## W5S7Se3 (Cm)
HSE06+D3(BJ) results
calculated largest eigenvalue gap in the neighborhood of the Fermi level: 1.563 eV
calculated highest occupied to lowest unoccupied eigenvalue gap: 1.563 eV
measured: WS1.4Se0.6 (alloy, P63/mmc): optical gap 1.81 eV (1 layer, micro-photoluminescence peak)

## InGaP2 (Cmmm)
HSE results
ΔEf: -0.34 eV per atom